First-principles data

We ran LDA on In2GaAsP2 (I-4m2) and found that its cell volume per atom is 23.8 Å³/atom.
We ran PBEsol on AuLaO2 (P63/mmc) and found that its cell volume per atom is 15.4 Å³/atom.
When B3 ZnO (biaxially strained by +1.6% in the (110) plane) is calculated with vdW-DF2, the cell volume per atom is 13.3 Å³/atom. Experimentally, unstrained ZnO (P63mc) has a volume of 11.80 Å³/atom (diffraction).
We ran r²SCAN on PbHg4S4Se (R3m) and found that its cell volume per atom is 28.3 Å³/atom.